Simulation summary

Crystal  Space group  System  Theory  Atomic volume [A^3/atom]  expt.
tetragonal barium peroxide  I4/mmm  P = 7.5 GPa  PET-OMat-S+D3(BJ) (machine-learned potential)  15  BaO2 (I4/mmm) at ambient pressure: volume = 16.33 Å³/atom (diffraction)